According to N12, W₅TaTi₂ (P4₂/mmc, No. 131) has a DOS within ~0.4 eV of EF of 1.056 states/eV per atom.
At the DFT-HSE06 level, Hf2MnPt9 (P4/mmm) shows a DOS within ~0.4 eV of EF of 0.373 states/eV per atom, a spin polarization ratio near the Fermi energy of -4.83 % and a highest spin moment of any atom of 4.455 μB.
According to DFT-r2SCAN, D019 Fe₃Ge (parallel magnetic moments) has a DOS within ~0.4 eV of EF of 0.573 states/eV per atom, a spin polarization ratio near the Fermi energy of -28.48 % and a highest spin moment of any atom of 2.691 μB. In the lab, Fe3Ge (hexagonal kagome, Mn3Sn type, P63/mmc) shows an ordered moment of 2 μB (for Fe).
According to rev-vdW-DF2, Ca3Fe2O5Br2 (I4/mmm) (-4.5% biaxial strain in the (001) plane, other dimensions held) has a DOS within ~0.4 eV of EF of 0.449 states/eV per atom, a spin polarization ratio near the Fermi energy of -56.94 % and a highest spin moment of any atom of 2.089 μB.
At the AM05 level, Nb₂CoLaO₇Br (P4/mmm, No. 123) ((001) biaxial strain, ε = -1.5%) shows a DOS within ~0.4 eV of EF of 0.386 states/eV per atom, a spin polarization ratio near the Fermi energy of -75.20 % and a highest spin moment of any atom of 2.502 μB.
According to DFT-r2SCAN, Sn₂Ni₂Pd₇Sb (P-3m1, No. 164) (at 12 GPa) has a DOS within ~0.4 eV of EF of 0.458 states/eV per atom.
According to r2SCAN+SOC, Ti₃Y₅N₈ (I4/mmm, No. 139) (C2/m atomic arrangement with 58% mixed pairs) has a DOS within ~0.4 eV of EF of 0.278 states/eV per atom.
According to r2SCAN+rVV10, ordered TaPdGe₀.₅Si₀.₅ (Pmc2₁, No. 26) has a DOS within ~0.4 eV of EF of 0.489 states/eV per atom.
According to DFT-HSE06, ordered ZrPtTe₁.₅Se₂.₅ (Pm, No. 6) (under uniaxial strain of +1.6% in the [010] direction, other dimensions fixed) has a DOS within ~0.4 eV of EF of 0.104 states/eV per atom.
At the r2SCAN-L level, Al₆Cu₂CoIr (P3m1, No. 156) shows a DOS within ~0.4 eV of EF of 0.279 states/eV per atom.
According to EV93, C₈H₆N₂O₂Te₄ (P-1, No. 2) has a DOS within ~0.4 eV of EF of 0.095 states/eV per atom.
According to DFT-r2SCAN, Cu₂La₂O₅ (Pbam, No. 55) ((100) biaxial strain, ε = -1.6%) has a DOS within ~0.4 eV of EF of 0.241 states/eV per atom, an elastic strain energy of 4.035 meV atom⁻¹ and a mean in-plane stress (negative in compression) of -3.156 GPa.
According to DFT-HSE06, FeV₁₁ (Immm, No. 71) (remark: doubtful: it relaxed to a cell whose proportions differ from the given one's by over 8%) has a DOS within ~0.4 eV of EF of 0.917 states/eV per atom.
According to DFT-r2SCAN, V₂CrBaAgNaO₈ (P3m1, No. 156) has a DOS within ~0.4 eV of EF of 0.314 states/eV per atom, a spin polarization ratio near the Fermi energy of 75.90 % and a highest spin moment of any atom of 3.139 μB.
At the rev-vdW-DF2 level, ordered Ge₀.₃₇₅Si₀.₆₂₅C (P3m1, No. 156) shows a DOS within ~0.4 eV of EF of 0.212 states/eV per atom.
According to PBEsol+SOC, SrCuTeO6 (P-31c) (remark: doubtful: the cells may be in different spin or electronic states, so their differences needn't come from the stated change) has a DOS within ~0.4 eV of EF of 0.506 states/eV per atom.